Computed values

| formula | symmetry | system | functional | result | measured |
|---|---|---|---|---|---|
| Al2AsP(112) | P-4m2 | sites: 1 | RPA, on RPBE's structures | H adsorption energy (RPA) 0.69 eV | - |
| Ti2Ag | I4/mmm | - | GGA-PBEsol | V/N 16.6 Å³/atom | - |
| bismuthinite (bismuth(III) sulfide) | Pnma | (100) face | r²SCAN+rVV10 | EA (semi-local DFT) 4.18 eV; semilocal ionisation potential IP = E_vac − E_V 5.78 eV | - |
| Mn2Al | I4/mmm | - | r²SCAN | bulk modulus B 87 GPa | - |
| Zn7Pt(O2)8 | R-3 | - | r²SCAN | maximum local magnetic moment 1.16 μ_B; saturation magnetization 0.00 T; ferromagnetic stabilization energy relative to the lowest competing magnetic order -1 meV per magnetic atom | - |
| AgGe15Te8Se8 | P1 | - | r²SCAN | calculated electronic band gap 0.00 eV | - |
| BaAg2 | P6/mmm | - | r²SCAN | bulk modulus B 37 GPa | - |
| Li2TaNbO6 | R3 | - | r²SCAN, of the electrons alone, at long wavelengths | refractive index anisotropy (Δn) 0.021; n 2.189 | - |
| Tm5Si3C | P6_3/mcm | - | r²SCAN | V/N 20.8 Å³/atom | - |
| MgZn4Se5 | I-4 | (210) surface | r²SCAN+rVV10 | surface energy σ 0.56 J m⁻² | - |
| Sc2PdIn | P4/mmm | - | r²SCAN | E_f -0.73 eV atom⁻¹ | - |
| BaPbO2 | C2/c | - | r²SCAN, with faces that a learned potential relaxed and DFT didn't | formation energy of a 5 nm nanoparticle from MLIP-relaxed slabs (no DFT relaxation) -1.961 eV atom⁻¹ | - |
| V2Os3Al | P4/mmm | - | r²SCAN | calculated electronic band gap 0.00 eV | - |
| Sc2Al | P6_3/mmc | - | r²SCAN | maximum local magnetic moment 0.31 μ_B; saturation magnetization 0.14 T; magnitude of the spin polarization at the Fermi level 53 %; ferromagnetic stabilization energy relative to the lowest competing magnetic order 8 meV per magnetic atom | - |
| Ti2TaSi6 | C222 | - | r²SCAN | density ρ 5.82 g/cm3; decomposition energy (negative if stable) 10 meV/atom; E_coh 5.55 eV atom⁻¹; D(E_F) 0.27 per eV per atom | - |
| Li2AgSn | F-43m | - | r²SCAN | V/N 17.5 Å³/atom | volume = 17.58 Å³/atom (diffraction) |